ordered Sn0.5Si0.5C (P-4m2, No. 115), same cell size and shape as GeSiC2; r²SCAN0; calculated smallest direct gap 4.111 eV
Ru4GeC3 (R3m); PET-MAD-S 1.6 (machine-learned potential) (remark: doubtful: it relaxed to a cell whose proportions differ from the given one's by over 8%; without LO-TO splitting); top optical phonon 698 cm⁻¹
SnH2 (I4/mmm); SevenNet-l3i5 (machine-learned potential) (remark: doubtful); bulk modulus 57 GPa
SnZn2Te3 (P3m1), at 2 GPa; PBE+D3+SOC (remark: doubtful: the gap is so narrow that the bands may be crossed or inverted); calculated smallest direct gap 0.936 eV
NaLaHf2O6 (Imm2); SevenNet-0 (machine-learned potential); energy of formation -3.32 eV per atom
InO3Sc (P6_3/mmc, No. 194), same cell size and shape as ScGaO3; LDA; mean electron mass 0.41 electron masses
Co3Cu3V2 (C2/m, No. 12); PBEsol; density of states within about 0.2 eV of the Fermi level 0.640 states/eV per atom
HfO6Pb2Zr (I4/m, No. 87); SevenNet-0 (machine-learned potential); lowest optical phonon at the zone centre (negative if imaginary) -89.02 cm⁻¹
Al2As5B2Ga (Imm2, No. 44), -2% [100] uniaxial strain; PBEsol (remark: without LO-TO splitting); top optical phonon 613 cm⁻¹
AgAl2CuSc4 (P4/mmm, No. 123), +2% biaxial strain parallel to (001); MACE-MPA-0 (machine-learned potential); energy relative to the unstrained cell 4.725 meV/atom; mean in-plane stress, positive in tension 1.986 GPa
AuPdSn8 (C222, No. 21), -1.5% biaxial strain parallel to (001); WC (remark: doubtful); density of states within about 0.2 eV of the Fermi level 0.427 states/eV per atom
NaPb3 (P4/mmm, No. 123), -0.75% biaxial strain parallel to (110); LDA; volume 26.7 Å³ per atom [expt.: unstrained NaPb3 (Pm-3m): volume = 28.93 Å³/atom (diffraction)]
cuprite (Cu2O), +2.4% biaxial strain parallel to (110); PBE (remark: without LO-TO splitting); top optical phonon 618 cm⁻¹ [expt.: unstrained Cu2O (cuprite, Pn-3m): highest zone-centre phonon = 605 cm⁻¹ (single crystal, infrared reflectance with Kramers-Kronig transformation)]
Hf3N8Si3 (P-6, No. 174); PBEsol; calculated smallest direct gap 2.230 eV
CuAu-ordered In0.5Ga0.5Sb; PBEsol; volume 31.6 Å³ per atom
Br2ClCsPb (P4/mmm, No. 123), under biaxial strain of +2% in the (110) plane, other dimensions fixed; PET-MAD-S 1.6 (machine-learned potential); energy relative to the unstrained cell 4.704 meV/atom; mean in-plane stress, positive in tension 0.888 GPa
Li4CoCuIn2 (R3m), -0.75% biaxial strain in the (11-20) plane; MACE-MPA-0 (machine-learned potential); volume 15.4 Å³ per atom
GeO8SiSn2 (Cmmm, No. 65), +2.4% [001] uniaxial strain; rigid-ion Morse (force field); energy relative to the unstrained cell 6.036 meV/atom; uniaxial stress, positive in tension 7.676 GPa
Co4Fe2MnNi5 (Pmm2, No. 25), +1.6% biaxial strain parallel to (001); MACE-MPA-0 (machine-learned potential); energy relative to the unstrained cell 3.464 meV/atom; mean in-plane stress, positive in tension 2.959 GPa
MnTe (Fm-3m, No. 225), +1% biaxial strain parallel to (111); RPBE (remark: not the ground state); net moment 2.40 μB per atom
Ag3SbTe4 (Pm-3m, No. 221); PET-OMat-S (machine-learned potential); shear modulus (Hill average) 14.96 GPa; Young's modulus (Hill average) 41.19 GPa; elastic constant C11 104.8 GPa; elastic constant C12 31.15 GPa; elastic constant C44 7.33 GPa
KLaZr2O6 (Pmm2), on the lattice of KLaTi2O6; PBEsol; calculated band gap 3.31 eV
Ca3FMnO4 (Cc, No. 9); PBE+U; lattice constant a 12.84 Å; lattice constant b 6.443 Å; lattice constant c 6.432 Å; β of the conventional cell 117.8 °
Ca3NP (Pm-3m); GW (G0W0 from PBE); calculated smallest direct gap 1.746 eV